Calculated properties

When Nb6C5 (C2/m) is measured, the volume is 12.00 Å³/atom (diffraction). r²SCAN gives monoclinic Nb6C5 a volume of 12.2 Å³/atom.
r²SCAN gives SrCa2Mg6N6 (P-31m) an energy of formation of -0.93 eV/atom.
r2SCAN+rVV10 predicts that CuZrTaS5 (Cmc21) has a volume of 21.3 Å³/atom.
r²SCAN gives CaHfS3 (Cmcm) an electronic permittivity by r2SCAN of 7.30.
r2SCAN+D4 predicts that Li3H(OH)2 (P21/m) has a density of 1.21 g/cm³ and an energy above competing phases of 51 meV/atom.
r2SCAN+rVV10 gives LiTlTe (Pnma) a lowest optical vibration at Γ of 28 cm⁻¹ and a highest vibration at Γ, with the longitudinal shift of 304 cm⁻¹.
r2SCAN+rVV10 gives Cs3BiF6 (Fm-3m) a net moment of 0.00 μB/atom.
Experiment gives Mn2VGa (Fm-3m) an ordered moment of -1.28 μB (for Mn, 295 K, neutron diffraction at room temperature) and a saturation moment per atom of 0.415 μB (L2_1). r²SCAN predicts that Mn2VGa (Fm-3m) has a largest atomic moment of 3.38 μB, a magnetisation of 0.93 T and a size of the spin polarisation at Fermi level of 5 %.
r²SCAN gives Be2TiN2 (P-3m1) a density of 4.11 g/cm³, an energy above competing phases of 172 meV/atom, a cohesive energy of 5.60 eV/atom and a states at Fermi level of 0.21 per eV per atom.
r²SCAN predicts that NbReSi (P-62m) has a width of the hyperbolic range of photon energy of 0.00 eV, a chroma C* of 4, a lightness L* of 79, a redness a* of -4, a yellowness b* of 1 and a least plasma energy over polarisations of 2.14 eV.
r²SCAN predicts that PbZrO3 (Amm2) has a hole mass in the heaviest direction of 1.02 mₑ, a holes' distance to the next band at their edge of 0.85 eV, an electrons' least distance to the next band, among the states near their edge of 1.06 eV and a holes' least distance to the next band, among the states near their edge of 0.75 eV.
r²SCAN gives TaH2 (Pnma) a density of 13.39 g/cm³ and a states at Fermi level of 0.26 per eV per atom.
r2SCAN with independent particles and G0W0's gap predicts that MgTi2Rh2Sn2 (I-42d) (gap: G0W0, wavelength: 589, thickness: 30) has a spread of the onset of absorption between polarisations of 0.07 eV, an absorption coefficient at 589 nm of 84.71 per μm, a limiting solar efficiency of a film 30 nm thick of 17.3 % and an electronic permittivity by independent particles of 20.98.
r²SCAN gives ScAgBe4 (Cmmm) a calculated band gap of 0.00 eV.
r²SCAN predicts that CaPdPb (P-62m) has an energy of formation of -0.69 eV/atom.
PBE predicts that CsCu6P2 (P4/mmm) has a calculated band gap of 0.00 eV.
r2SCAN+rVV10 gives CaScTaN3 (P3m1) a width of the clear window above the lowest plasmon of 0.00 eV, a width of the hyperbolic range of photon energy of 0.66 eV, a chroma C* of 16, a lightness L* of 62, a redness a* of 6 and a yellowness b* of 15.
r²SCAN predicts that SrMg2N2 (P-3m1) has a volume of 14.3 Å³/atom.
r²SCAN gives Ce3BC3 (P4/mmm) a calculated band gap of 0.00 eV.
r2SCAN, harmonic gives LaPtSb (F-43m) (element: Pt) a root-mean-square displacement of Pt along one axis at 298 K by r2SCAN of 0.132 Å.
In the lab, LiInSe2 (orthorhombic, Pna21) shows a density of 4.47 g/cm³. r2SCAN+rVV10 gives LiInSe2 (R-3m) a density of 5.45 g/cm³, an energy above competing phases of 36 meV/atom and a cohesive energy of 3.41 eV/atom.
r²SCAN predicts that Ag2AlBS4 (I-4) has an energy of formation of -0.61 eV/atom.
r2SCAN+D4, averaged at 300 K predicts that LiGe2BrCl2 (P-3m1) has a mean hole mass of 0.65 mₑ.
Measurements on NaZnMoO4(OH) (Pnma) find a density of 3.965 g/cm³ (single crystal, calculated from lattice parameters, X-ray). r2SCAN+rVV10 predicts that NaZnMoO4(OH) (Pnma) has a density of 4.06 g/cm³, an energy above competing phases of -1 meV/atom and a cohesive energy of 4.74 eV/atom.
r2SCAN+rVV10 gives ThTe3 (P21/m) a density-of-states mass of the electrons of 1.23 mₑ, an electron mass in the lightest direction of 0.12 mₑ, an electron mass in the heaviest direction of 7.47 mₑ, an electrons' distance to the next band at their edge of 0.37 eV, a density-of-states mass of the holes of 1.93 mₑ and a hole mass in the lightest direction of 0.88 mₑ.
PBEsol, harmonic gives Tl2AgCuS2 (Pccm) (element: Cu) a lowest optical phonon at Γ (negative if imaginary) by PBEsol of 34 cm⁻¹, a highest phonon at Γ without the LO shift by PBEsol of 247 cm⁻¹, a lowest phonon among the waves that double the cell (negative if imaginary) by PBEsol of 10 cm⁻¹, a most imaginary phonon (negative, or 0 if there is none) by PBEsol of 0 cm⁻¹, a top of the phonon spectrum by PBEsol of 247 cm⁻¹ and a mean phonon frequency by PBEsol of 102 cm⁻¹.
PBEsol predicts that TiMoB4 (P6/mmm) has a density of 6.12 g/cm³ and a states at Fermi level of 0.37 per eV per atom.
r2SCAN+rVV10 with independent particles and G0W0's gap, at 1064 nm gives Li3LaSb2 (P-3m1) a birefringence at 1064 nm, if that lies below the direct gap of 0.312 and a refractive index at 1064 nm, if that lies below the direct gap of 4.15.
HSE06 gives LaAgO2 (P21/c) a calculated band gap of 2.61 eV.
Experimentally, TeI (C2/m) has a volume of 37.97 Å³/atom (diffraction). r2SCAN+rVV10 gives β-TeI a volume of 39.6 Å³/atom.
r²SCAN gives α-Hg2MoO4 (C2/c) a volume of 16.4 Å³/atom.
r²SCAN gives LuYAl2O6 (Pmc21) a volume of 10.1 Å³/atom.